{"formula": "LiAg2Ge", "sg": "Fm-3m", "xc": "PBE", "ΔEf [eV atom⁻¹]": -0.2}
{"formula": "Eu10RuHg3", "sg": "P63/mmc", "xc": "PBE+U", "ΔEf [eV atom⁻¹]": -0.2}
{"formula": "tantalum pentoxide", "sg": "I4/mmm", "xc": "SevenNet-l3i5+D3(BJ) (machine-learned potential)", "ΔEf [eV atom⁻¹]": -2.6, "experiment": "Ta2O5 (phase not stated): formation enthalpy = -2089.2 kJ/mol"}
{"formula": "FeCoPt3Ni3", "sg": "P-4m2", "xc": "revPBE", "ΔEf [eV atom⁻¹]": -0.1}
{"formula": "Tb2Cr17B2", "sg": "C2/m", "xc": "PBE", "ΔEf [eV atom⁻¹]": 0.2}
{"formula": "ordered In0.5Ga0.5AlSe3", "sg": "Pm", "xc": "PBE+D3(BJ)", "remark": "doubtful: it includes the strain energy of another functional's geometry", "ΔEf [eV atom⁻¹]": -0.7}
{"formula": "Au2ZnSnTe4", "sg": "I-42m", "xc": "PET-OMat-S (machine-learned potential)", "ΔEf [eV atom⁻¹]": -0.2}
{"formula": "SrAl4", "sg": "I4/mmm", "xc": "PBE", "remark": "doubtful: it includes the strain energy of another functional's geometry", "ΔEf [eV atom⁻¹]": -0.2}
{"formula": "ordered Si0.5Sn0.5", "sg": "P63/mmc", "xc": "MS2", "remark": "doubtful: it includes the strain energy of another functional's geometry", "ΔEf [eV atom⁻¹]": 0.5}
{"formula": "ScNbGe2Te2", "sg": "P4mm", "xc": "PBEsol", "ΔEf [eV atom⁻¹]": -0.6}
{"formula": "ordered Hf0.25Zr0.5Ti0.25N", "sg": "Pmm2", "xc": "PBE", "ΔEf [eV atom⁻¹]": -1.7}
{"formula": "B7N6P", "sg": "I-4m2", "xc": "LDA", "remark": "doubtful: it includes the strain energy of another functional's geometry", "ΔEf [eV atom⁻¹]": -1.4}
{"formula": "Zn6SeTe5", "sg": "P-3m1", "xc": "PBEsol", "ΔEf [eV atom⁻¹]": -0.2}
{"formula": "SrCuOTe", "sg": "Cmcm", "xc": "PBEsol", "ΔEf [eV atom⁻¹]": -1.1}
{"formula": "Pb3SnTi2O9", "sg": "P4/mmm", "xc": "MACE-MPA-0+D3(BJ) (machine-learned potential)", "ΔEf [eV atom⁻¹]": -2.2}
{"formula": "Fe2CoNi", "sg": "P4/mmm", "xc": "LDA", "remark": "doubtful: it includes the strain energy of another functional's geometry", "ΔEf [eV atom⁻¹]": 0.0}
{"formula": "platinum silicide", "sg": "P213", "xc": "AM05", "remark": "doubtful: it includes the strain energy of another functional's geometry", "ΔEf [eV atom⁻¹]": -0.5, "experiment": "PtSi (Pnma): formation enthalpy = -120 kJ/mol (298.15 K)"}
{"formula": "ScAsSe2Te2", "sg": "P-6m2", "xc": "PBE+D3(BJ)", "ΔEf [eV atom⁻¹]": -0.5}
{"formula": "rhombohedral LaGaO3", "sg": "R-3c", "xc": "PBE+D3", "ΔEf [eV atom⁻¹]": -2.8}
{"formula": "Cd3Y2In3", "sg": "P-6m2", "xc": "LDA", "remark": "doubtful: it includes the strain energy of another functional's geometry", "ΔEf [eV atom⁻¹]": -0.1}
{"formula": "ordered FeGe0.5Si0.5", "sg": "P-6m2", "xc": "MACE-MPA-0 (machine-learned potential)", "ΔEf [eV atom⁻¹]": -0.2}
{"formula": "Au2In6Bi", "sg": "P-3m1", "xc": "PBE", "remark": "doubtful: it includes the strain energy of another functional's geometry", "ΔEf [eV atom⁻¹]": -0.1}
{"formula": "HfTa", "sg": "Cmmm", "xc": "PBEsol", "ΔEf [eV atom⁻¹]": 0.2}
{"formula": "CsYSn2O6", "sg": "I-42m", "xc": "MACE-MPA-0 (machine-learned potential)", "ΔEf [eV atom⁻¹]": -2.0}
{"formula": "fluorite-type SnO2", "sg": "Fm-3m", "xc": "r2SCAN", "ΔEf [eV atom⁻¹]": -1.6, "experiment": "SnO2 (P42/mnm): formation enthalpy = -138.7 kcal/mol (298 K, CO/CO2 equilibrium)"}
{"formula": "Ga2Se2Te", "sg": "R-3m", "xc": "LDA", "remark": "doubtful: it includes the strain energy of another functional's geometry", "ΔEf [eV atom⁻¹]": -0.3}
{"formula": "antiperovskite Sc3AlC", "sg": "Pm-3m", "xc": "LDA", "ΔEf [eV atom⁻¹]": -0.7}
{"formula": "IrPtCu6", "sg": "P-6m2", "xc": "PBEsol", "ΔEf [eV atom⁻¹]": 0.0}
{"formula": "ordered Mg0.2Zn0.8O", "sg": "P63mc", "xc": "r2SCAN", "ΔEf [eV atom⁻¹]": -1.9}
{"formula": "Ca6SnPbO2", "sg": "Fm-3m", "xc": "PBE", "ΔEf [eV atom⁻¹]": -1.6}
{"formula": "Mn6FeNi7", "sg": "P4/mmm", "xc": "PET-OMat-S (machine-learned potential)", "ΔEf [eV atom⁻¹]": 0.0}
{"formula": "BaCuCoAs2", "sg": "F222", "xc": "PBEsol", "ΔEf [eV atom⁻¹]": -0.5}